According to PBE0, ReB4 (P63/mmc) has an elastic constant C33 of 1108 GPa, an elastic constant C44 of 211 GPa and an elastic constant C66 of 255 GPa.
At the OFR2 level, pyrite-type NiS2 (Pa-3) shows an elastic constant C33 of 188 GPa, an elastic constant C44 of 64.1 GPa and an elastic constant C66 of 64.1 GPa.
According to optB88-vdW, cubic SrN2O6 (No. 205) has an elastic constant C33 of 48.3 GPa, an elastic constant C44 of 19.7 GPa and an elastic constant C66 of 19.7 GPa. Measurements on SrN2O6 (Pa-3) find a C44 of 15.9 GPa (293 K, ultrasonic).
According to vdW-DF-cx, c-BP has an elastic constant C33 of 339 GPa, an elastic constant C44 of 185 GPa and an elastic constant C66 of 185 GPa. In experiments on it, the C44 is 160 GPa (zincblende, 298 K, Brillouin scattering).
According to r2SCAN+rVV10, AgAuTe4 (P2/c) has an elastic constant C33 of 87.9 GPa, an elastic constant C44 of 16.8 GPa and an elastic constant C66 of 29.3 GPa.
At the r2SCAN+D4 level, C16 NiZr2 (No. 140) shows an elastic constant C33 of 162 GPa, an elastic constant C44 of 24.7 GPa and an elastic constant C66 of 4.7 GPa. In experiments on NiZr2 (I4/mcm), the C33 is 147 GPa (CuAl2 (C16) type), the C44 is 23.99 GPa (single crystal, 293 K) and the C66 is 9.66 GPa (single crystal, 293 K).
At the optB86b-vdW level, KI (Fm-3m) shows an elastic constant C33 of 34.2 GPa, an elastic constant C44 of 3.6 GPa and an elastic constant C66 of 3.6 GPa. As measured, it has a C44 of 3.75 GPa (single crystal, 295.55 K, Brillouin scattering).
At the PBE+D3 level, monoclinic LiN3 (No. 12) shows an elastic constant C33 of 156 GPa, an elastic constant C44 of 2.7 GPa and an elastic constant C66 of 20.3 GPa.